First-principles data

Rb2TiBr4I2 in C2/m by PET-OMat-S (machine-learned potential) → cell volume per atom 38.8 Å3/atom
ordered ZnS$_{0.5}$Se$_{0.5}$ in P3m1, trigonal by Stillinger-Weber (force field) → cell volume per atom 21.4 Å3/atom
As4 Ge1 Mg2 Pb1 in I$\bar{4}$, tetragonal by DFT-HSE06 → cell volume per atom 26.9 Å3/atom
Cd5 S1 Se1 Te3 in R3m, rhombohedral by DFT-HSE06 → cell volume per atom 32.0 Å3/atom
Au1 Ba1 I1 O2 Sr1 in C2/m, monoclinic by MACE-MPA-0 (machine-learned potential) → cell volume per atom 27.7 Å3/atom
copper(I) tetracyanoborate in P$\bar{4}$3m, cubic, -1.5% [001] uniaxial strain by optB88-vdW → cell volume per atom 15.9 Å3/atom
Al1 As1 Ga4 P4 in I$\bar{4}$m2, tetragonal by DFT-r2SCAN → cell volume per atom 20.8 Å3/atom
TiSiC2 in P3m1, at 12 GPa by DFT-r2SCAN → cell volume per atom 11.0 Å3/atom
indium niobate in Cmcm, orthorhombic by DFT-HSE06 → cell volume per atom 14.9 Å3/atom [expt.: InNbO4 (P2/c): volume = 11.96 Å³/atom (diffraction)]
Ge1 O8 Zr3 in I$\bar{4}$2m, tetragonal by PET-MAD-S 1.6 (machine-learned potential) → cell volume per atom 11.0 Å3/atom [expt.: volume = 10.91 Å³/atom (diffraction)]
ordered Ca$_{5}$Mg$_{0.5}$Cd$_{0.5}$ in I4/mmm, tetragonal by OFR2 → cell volume per atom 37.0 Å3/atom
Al3 Pt1 Ti2 in R$\bar{3}$m, rhombohedral by PET-OMat-S (machine-learned potential) → cell volume per atom 15.9 Å3/atom
Al2O3 in R3m by PET-MAD-S 1.6 (machine-learned potential) → cell volume per atom 9.1 Å3/atom [expt.: Al2O3 (R-3c): volume = 8.48 Å³/atom (diffraction)]
Al1 Ga1 N1 P1 in P$\bar{4}$m2, tetragonal by DFT-HSE06 → cell volume per atom 15.1 Å3/atom
Al1 As3 In4 Sb2 in R3m, rhombohedral, (0001)-plane biaxial strain: +1.5% by DFT-PBEsol → cell volume per atom 30.2 Å3/atom
K2 Li2 O4 Pt1 in C2/m, monoclinic by mBEEF → cell volume per atom 12.2 Å3/atom
Cu2 Mg1 Rh1 in I4/mmm, tetragonal by HISS+SOC → cell volume per atom 13.6 Å3/atom
double perovskite Ba$_{2}$ScNbO$_{6}$, under 16 GPa by PET-OMat-S (machine-learned potential) → cell volume per atom 13.2 Å3/atom
Al1 Au1 In2 O6 in P$\bar{1}$, triclinic by r2SCAN0+SOC → cell volume per atom 11.0 Å3/atom
Al1 Se3 Sn1 in P$\bar{3}$1m, trigonal by r2SCAN+D3(BJ) → cell volume per atom 25.4 Å3/atom
Bi1 Cu1 Pb1 in F$\bar{4}$3m, cubic by DFT (LDA) → cell volume per atom 24.2 Å3/atom
manganese in Pm$\bar{3}$n, cubic by SevenNet-l3i5 (machine-learned potential) → cell volume per atom 11.1 Å3/atom [expt.: Mn (I-43m): volume = 12.20 Å³/atom (diffraction)]
Mg2Zn2STe2Se in Pm by DFT-r2SCAN → cell volume per atom 26.7 Å3/atom
S1 Se1 Tl1 Y1 in P$\bar{6}$m2, hexagonal, -2.4% [0001] uniaxial strain by DFT-r2SCAN → cell volume per atom 27.3 Å3/atom
Al1 B2 N3 in P6$_{3}$mc, hexagonal, under 12 GPa by PET-OMAD-S (machine-learned potential) → cell volume per atom 7.1 Å3/atom
LaGaSe2 in P21, at 2 GPa by DFT-PBEsol → cell volume per atom 23.2 Å3/atom
Ca1 In1 Zn1 in I4/mmm, tetragonal by DFT-PBEsol → cell volume per atom 24.2 Å3/atom
ordered MgSe$_{0.75}$Te$_{0.25}$ in Cm, monoclinic, -1% [010] uniaxial strain by DFT (LDA) → cell volume per atom 27.5 Å3/atom
Mo1 Nb1 S1 Se3 in P3m1, trigonal by r2SCAN+rVV10 → cell volume per atom 20.7 Å3/atom
Li2 S1 Te3 Tl2 in C2, monoclinic, (001)-plane biaxial strain: -0.5% by DFT-HSE06 → cell volume per atom 31.0 Å3/atom
InGa3PSb3 in P3m1, -1% uniaxial strain along [1-100] by PET-OMAD-S (machine-learned potential) → cell volume per atom 27.6 Å3/atom
Ge1 Hf4 Ni1 in I422, tetragonal by MACE-MPA-0 (machine-learned potential) → cell volume per atom 18.8 Å3/atom